{"compound": "ordered Ga0.5Al0.5As", "space_group": "P3m1, no. 156", "method": "GW (G0W0 from PBE)", "computed Eg (direct) [eV]": 1.518}
{"compound": "Pd6Ge2Si", "space_group": "P-6, no. 174", "system": "under biaxial strain of +1.5% in the (0001) plane", "method": "DFT (r2SCAN)", "unit-cell edge length a [Å]": 6.703, "cell parameter along the c axis [Å]": 3.443, "D_calc [g/cm^3]": 10.06, "average nearest-neighbor distance [Å]": 2.489, "shortest Pd–neighbor distance in the first coordination shell [Å]": 2.436, "longest Pd bond length in the first coordination shell [Å]": 2.983}
{"compound": "zincblende Si0.5Ge0.5", "space_group": "F-43m, no. 216", "system": "under biaxial strain of -1% in the (001) plane", "method": "MACE-MPA-0 (machine-learned potential)", "E(ε) − E(0) [meV per atom]": 1.610, "⟨σ∥⟩ (tension positive) [GPa]": -1.194}
{"compound": "ilmenite LiNbO3", "system": "under biaxial strain of -2.4% in the (0001) plane", "method": "DFT (PBEsol)", "E(ε) − E(0) [meV per atom]": 13.10, "⟨σ∥⟩ (tension positive) [GPa]": -8.165}
{"compound": "ordered In0.5Al0.5Sb", "space_group": "P3m1, no. 156", "method": "DFT (PBE)", "bulk modulus [GPa]": 42}
{"compound": "InSbSe3", "space_group": "R3m", "system": "-1.5% biaxial strain in the (0001) plane", "method": "MACE-MPA-0+D3(BJ) (machine-learned potential)", "E(ε) − E(0) [meV per atom]": 3.436, "⟨σ∥⟩ (tension positive) [GPa]": -1.469}
{"compound": "ordered Cd0.75Zn0.25Te", "space_group": "P-43m, no. 215", "method": "Stillinger-Weber (force field)", "volume per atom [A^3/atom]": 33}
{"compound": "Cu2InAlO4", "space_group": "Imm2", "method": "SevenNet-l3i5+D3(BJ) (machine-learned potential)", "bulk modulus [GPa]": 158}
{"compound": "CaAl2ZrO6", "space_group": "P4/mmm", "system": "on the lattice of SrAl2ZrO6", "method": "GW (G0W0 from PBE)", "computed bandgap energy [eV]": 3.1}
{"compound": "Li2Mg2NP", "space_group": "R3m", "method": "PBE+D3(BJ)", "conduction-band effective mass [m_e]": 0.17}
{"compound": "ordered Li4Si0.5Ge0.5O4", "space_group": "Amm2, no. 38", "method": "DFT (r2SCAN)", "remark": "doubtful: it includes the strain energy of another functional's geometry", "ΔHf [eV/atom]": -2.3}
{"compound": "TeSe", "space_group": "P3221, no. 154", "system": "under biaxial strain of -0.8% in the (0001) plane", "method": "PBE+D3(BJ)", "unit-cell edge length a [Å]": 4.134, "cell parameter along the c axis [Å]": 11.19, "D_calc [g/cm^3]": 6.213, "average nearest-neighbor distance [Å]": 2.682, "shortest Te–neighbor distance in the first coordination shell [Å]": 2.682, "longest Te bond length in the first coordination shell [Å]": 2.682}
{"compound": "BiSb3SeTe5", "space_group": "Cm, no. 8", "system": "under biaxial strain of +1.6% in the (010) plane", "method": "PBE+D3(BJ)", "longest Sb bond length in the first coordination shell [Å]": 3.240, "strain component in the direction normal to (010) [%]": -0.894}
{"compound": "SrSnS3", "space_group": "P63/mmc, no. 194", "method": "DFT (PBEsol)", "remark": "doubtful", "DOS within ~0.2 eV of EF [states/eV per atom]": 0.132}
{"compound": "As2Se3", "system": "two-dimensional (2D) nanosheet", "method": "DFT (r2SCAN)", "remark": "doubtful: it relaxed to a cell whose proportions differ from the given one's by over 8%; without LO-TO splitting", "highest-frequency Γ mode without LO–TO splitting [1/cm]": 291}
{"compound": "α-Zr", "space_group": "P63/mmc, no. 194", "method": "DFT (LDA)", "volume per atom [A^3/atom]": 22, "lab value": "volume 23.28 Å³/atom (diffraction)"}
{"compound": "Ga", "space_group": "Cmce, no. 64", "system": "+2% uniaxial strain parallel to [010]", "method": "DFT (LDA)", "DOS within ~0.2 eV of EF [states/eV per atom]": 0.202, "average Fermi velocity [10⁵ m/s]": 8.275, "E(ε) − E(0) [meV per atom]": 2.706, "axial stress under uniaxial loading (tensile positive) [GPa]": 2.441}
{"compound": "InS", "space_group": "I4/mcm, no. 140", "method": "DFT (r2SCAN)", "ΔHf [eV/atom]": -0.6, "lab value": "InS (Pnnm): formation enthalpy -133.9 kJ/mol (298 K)"}
{"compound": "Mg4ZnCdO6", "space_group": "Pm, no. 6", "system": "under biaxial strain of +0.5% in the (001) plane", "method": "DFT (PBEsol)", "E(ε) − E(0) [meV per atom]": 0.509, "⟨σ∥⟩ (tension positive) [GPa]": 1.638}
{"compound": "InVTe4", "space_group": "P21/m, no. 11", "system": "FM", "method": "LDA (VWN)", "magnetic moment per atom [Bohr magnetons per atom]": 0.2}
{"compound": "Zr2TiSSe5", "space_group": "Cm, no. 8", "system": "at 4 GPa", "method": "GFN1-xTB (tight binding)", "remark": "doubtful: it relaxed to a cell whose proportions differ from the given one's by over 8%", "DOS within ~0.2 eV of EF [states/eV per atom]": 0.727}
{"compound": "CoPtNi", "space_group": "Imm2, no. 44", "method": "DFT (PBE)", "DOS within ~0.2 eV of EF [states/eV per atom]": 0.965, "average Fermi velocity [10⁵ m/s]": 3.219, "spin polarisation of the electronic states near the Fermi level [%]": -63.34, "highest spin magnetic moment among all atomic sites [μB]": 1.966}
{"compound": "RbSbF6", "space_group": "R-3", "system": "+2.4% biaxial strain in the (10-10) plane", "method": "AM05", "computed Eg (direct) [eV]": 4.416}
{"compound": "NbVO5", "space_group": "Cm, no. 8", "system": "under biaxial strain of -1.6% in the (001) plane", "method": "PET-OMat-S (machine-learned potential)", "E(ε) − E(0) [meV per atom]": 5.997, "⟨σ∥⟩ (tension positive) [GPa]": -4.215}